Computed values

Formula  Space group  System  Method  Remark  Result  experiment
KScTi2O6  I-42m  at 6 GPa  CHGNet 0.3.0 (machine-learned potential)  -  volume 10.9 Å³ per atom  -
CdZn3Se2Te2  P-4m2  -  DFT-r2SCAN  doubtful: it includes the strain energy of another functional's geometry  formation energy -0.66 eV per atom  -
In3GaTe2Se2  F222  at 4.5 GPa  PET-OMat-S (machine-learned potential)  -  volume 26.1 Å³ per atom  -
MgZnSnGeO6  R3  -  RPBE  -  hole mass (harmonic mean over directions) 2.540 m_e  -
TiPbCSn  P3m1  at 4 GPa  RPBE  -  net magnetic moment 0.13 μB per atom  -
Ag2AuCl3  P-3m1  on the lattice of Ag2AuBr3  HSE03  -  theoretical smallest direct gap 1.441 eV  -
SnSiO4  P2  +0.8% biaxial strain in the (010) plane  MACE-MPA-0 (machine-learned potential)  -  energy relative to the unstrained cell 0.482 meV/atom; mean in-plane stress, positive in tension 0.634 GPa  -
Sn4GeSi3  Pmm2  -  DFT-PBE  -  theoretical band gap 0.00 eV  -
MgZnS10  C2/m  -  PBE+D3(BJ)  -  theoretical smallest direct gap 1.026 eV  -
hexagonal GaP  -  +5.4% shear strain between [0001] and [11-20]  PBE0  -  theoretical smallest direct gap 2.790 eV  GaP (wurtzite, P63mc): band gap 2.13 eV (nanostructure, 4 K)
ScCrFeCoO6  R3  +1.5% shear strain between [1-100] and [0001]  DFT-PBEsol  -  largest spin moment on one atom 3.632 μB; energy relative to the unstrained cell 0.717 meV/atom; shear stress 1.542 GPa  -
Sc3InAl2N6  P4mm  +1.6% biaxial strain in the (001) plane  DFT-PBE  -  lowest optical phonon at the zone centre (negative if imaginary) -171.5 cm⁻¹  -